Calculated properties

Formula & Symmetry & Case & Functional & Remark & Result & expt. \\
\hline
Pb$_{7}$S$_{6}$Se & R3m & - & PBE & - & hole mass (harmonic mean over directions) 0.760 m_e & - \\
BiSbS$_{3}$ & - & freestanding sheet & HSE06@PBE & - & electron affinity 4.97 eV & - \\
Mn2SSe & C222 & - & HSE06 & - & calculated band gap 3.04 eV & - \\
Al$_{4}$PBi$_{2}$Sb & P3m1 & - & SevenNet-0 (machine-learned potential) & - & formation energy -0.09 eV per atom & - \\
GeO$_{2}$ & I-4m2 & - & PBE+D3(BJ) & - & calculated smallest direct gap 3.570 eV & GeO2 (rutile, P42/mnm): band gap = 4.6 eV (single crystal, spectroscopic ellipsometry) \\
η2-AlCu & C2/m & -1.2% uniaxial strain along [001] & LDA & - & density of states within about 0.2 eV of the Fermi level 0.196 states/eV per atom; energy relative to the unstrained cell 0.988 meV/atom; uniaxial stress, positive in tension -1.967 GPa & - \\
LiAlTi2O6 & Pmm2 & - & PBE & doubtful: the cells may differ in a second way, such as a distortion that only some of them made, so their differences needn't come from the stated change & mean electron effective mass 2.05 electron masses & - \\
Hf$_{2}$ZrTiO$_{8}$ & P2 & under biaxial strain of +1% in the (001) plane & PET-MAD-S 1.6 (machine-learned potential) & - & volume 13.5 Å³ per atom & - \\
BaPbZr$_{2}$O$_{6}$ & Pmm2 & under biaxial strain of -1.5% in the (100) plane & PBE & - & mean electron effective mass 0.72 electron masses & - \\
CdHgZn$_{2}$Te$_{4}$ & Cm & - & PBE & - & formation energy -0.37 eV per atom & - \\
BaNCTeCl & P2$_{1}$/m & - & PW91 & - & mean electron effective mass 1.42 electron masses & - \\
2H-WSe$_{2}$ & - & - & r2SCAN+rVV10 & - & mean distance to the nearest neighbour 2.534 Å; lattice constant a 3.305 Å; lattice constant c 13.17 Å; mean distance from the Se site to its 3 nearest neighbours 2.534 Å & a = 3.282, c = 12.96 Å (2H hexagonal, quoted from earlier work) \\
Pb2SnTiO6 & Fm-3m & -1.5% biaxial strain in the (001) plane & r2SCAN+SOC & - & mean electron effective mass 0.30 electron masses & - \\
BN & - & sheet & HSE06@PBE & - & calculated band gap 5.65 eV & - \\
ordered Ge$_{0.5}$Sn$_{0.5}$Se & Pma2 & - & rev-vdW-DF2 & - & calculated band gap 0.43 eV & - \\
NaTlZn$_{2}$F$_{6}$ & Pmm2 & - & WC & - & formation energy -2.24 eV per atom & - \\
Co$_{2}$ZnO$_{3}$ & C2/m & FM state & PBE & - & formation energy -0.80 eV per atom & - \\
ZrSiC$_{2}$ & P-6m2 & - & rev-vdW-DF2 & - & density of states within about 0.2 eV of the Fermi level 0.178 states/eV per atom; shear modulus (Hill average) 35.53 GPa; Young's modulus (Hill average) 98.41 GPa; elastic constant C11 249.3 GPa; elastic constant C12 232.1 GPa; elastic constant C13 55.77 GPa & - \\
BaSrZr2O6 & Amm2 & -0.75% uniaxial strain along [010] & LDA & - & calculated band gap 3.08 eV & - \\
HfZr$_{2}$SiO$_{8}$ & I-4 & - & MACE-MPA-0+D3(BJ) (machine-learned potential) & - & lowest optical phonon at the zone centre (negative if imaginary) 96.42 cm⁻¹ & - \\
Ba$_{2}$ZrPbO$_{6}$ & Fm-3m & - & PBE & - & Poisson's ratio (Hill average) 0.255; longitudinal speed of sound in a polycrystal 5.648 km/s; transverse speed of sound in a polycrystal 3.239 km/s; elastic Debye temperature 427.3 K & - \\
ordered Sn$_{0.5}$Ge$_{0.5}$O$_{2}$ & Cmmm & - & GW (G0W0 from PBE) & - & calculated band gap 2.57 eV & - \\
Cd3SSeTe & Cm & - & PBE & - & mean electron effective mass 0.06 electron masses & - \\
LuBa2Cu3O6 & P4/mmm & - & r2SCAN+D4 & - & volume 14.4 Å³ per atom & volume = 14.55 Å³/atom (diffraction) \\
CO2 & P6222 & at 12 GPa & r2SCAN & - & volume 7.7 Å³ per atom & CO2 (Pa-3) at ambient pressure: volume = 14.82 Å³/atom (150 K, diffraction) \\
α-Si3N4 & P31c & -0.5% biaxial strain in the (11-20) plane & PBEsol & - & strain normal to the (11-20) plane 0.342 % & - \\
Mn2AsBr & P3m1 & - & r2SCAN+rVV10 & - & density of states at the Fermi level 0.184 states/eV per atom; mean Fermi velocity 1.523 10⁵ m/s; largest spin moment on one atom 4.065 μB & - \\
Mn$_{6}$MgInC$_{2}$ & Fm-3m & FM state & PBEsol & - & volume 11.4 Å³ per atom & - \\
ordered Ta$_{0.5}$Nb$_{0.5}$C & R-3m & pressurized to 3 GPa & PBEsol & - & lowest optical phonon at the zone centre (negative if imaginary) 112.7 cm⁻¹ & - \\
InTe & P6$_{3}$/mmc & - & PET-OMAD-S+D3(BJ) (machine-learned potential) & - & lowest optical phonon at the zone centre (negative if imaginary) 20.50 cm⁻¹ & - \\
Hf$_{3}$Si$_{3}$N$_{8}$ & Pm & cell parameters taken from Ge$_{3}$Si$_{3}$N$_{8}$ & HSE06@PBE & doubtful: a control may not isolate what it is meant to, or may not be quite as described & calculated band gap 2.62 eV & - \\
CaGa$_{2}$ & P6$_{3}$/mmc & under biaxial strain of +2% in the (0001) plane & PBEsol & - & volume 21.0 Å³ per atom & - \\